Computed values

Ti2Pd2GaSb [Ama2] by TASK -> calculated band-gap energy 0.77 eV
Mg5CoNi2O8 [P4/mmm] by MACE-MPA-0 (machine-learned potential) (remark: not the ground state) -> frequency of the lowest Γ-point optical mode (negative values denote imaginary frequencies) 122.8 cm⁻¹
CuAgHgSnTe4 [I-4] by SevenNet-0 (machine-learned potential) -> elastic constant C44 11.68 GPa, ν (Hill average) 0.399, longitudinal sound velocity v_l (polycrystalline) 2.873 km/s, transverse sound velocity v_t of the polycrystalline aggregate 1.178 km/s, Θ_D (elastic) 123.8 K
Rb2Li2ZrS4 [C2] by HSE06 (remark: doubtful: it includes the strain energy of another functional's geometry) -> configurational energy relative to the ordered C222 structure containing 100% unlike pairs 121.0 meV per atom
TaCr5 [Cmmm] by PBEsol -> D_calc 9.941 g/cm³, average distance from each atom to its closest neighbor 2.436 angstrom, lattice parameter a 4.135 angstrom, length of lattice vector b 12.24 angstrom, cell length c 2.911 angstrom, average distance from the Ta site to its 8 nearest neighbors 2.560 angstrom
Sr2Pt4AgBi3 [P-4m2] by r2SCAN -> D_calc 11.39 g/cm³, average distance from each atom to its closest neighbor 2.882 angstrom, lattice parameter a 4.841 angstrom, cell length c 10.51 angstrom, average first-shell bond length around the Bi site 2.737 angstrom
LiNbO3 [R3m] by HSE06 -> bulk elastic modulus 137 GPa [measured: LiNbO3 (trigonal, R3c): bulk modulus = 117.38 GPa (single crystal, 298 K, Hill average of single-crystal constants, adiabatic, ultrasonic pulse)]
BaMnNiAs2 [I-4m2], ferromagnetic alignment by LDA (remark: doubtful) -> V/N 18.6 A^3/atom
Cd5ZnS2Te4 [Cm] by SCAN (remark: doubtful: it includes the strain energy of another functional's geometry) -> heat of formation -0.56 eV/atom
SrNiCuAu [Pm], under biaxial strain of +1% in the (100) plane by PBEsol -> density of states within about 0.2 eV of the Fermi energy 0.472 states/eV per atom, E(ε) − E(0) 1.307 meV per atom, average in-plane stress (tensile positive) 1.042 GPa
Ti2Ta2Nb2C3 [C2/m], +1.5% uniaxial strain parallel to [100] by r2SCAN -> lattice parameter a 11.10 angstrom, length of lattice vector b 3.116 angstrom, cell length c 7.421 angstrom, D_calc 9.117 g/cm³, average distance from each atom to its closest neighbor 2.154 angstrom, shortest bond length from C to its first coordination sphere 2.146 angstrom
YSc2InN [P4/mmm] by HSE06 -> density of states within about 0.2 eV of the Fermi energy 0.376 states/eV per atom
Co4Cu5 [I4/mmm] by SOGGA (remark: doubtful: it includes the strain energy of another functional's geometry) -> heat of formation 0.14 eV/atom
Pt5Ag3 [Amm2], -1% biaxial strain in the (001) plane by r2SCAN -> first-shell Ag bond distance (max.) 2.990 angstrom, perpendicular strain ε_⊥ along the (001) normal 1.225 %
Li2PbSnS2Se2 [P-421m] by HSE06 -> calculated band-gap energy 2.59 eV
Ba2Nb5O9 [P4/mmm], under biaxial strain of +2% in the (001) plane by PBEsol -> V/N 13.5 A^3/atom [measured: unstrained Ba2Nb5O9 (P4/mmm): volume = 13.29 Å³/atom (diffraction)]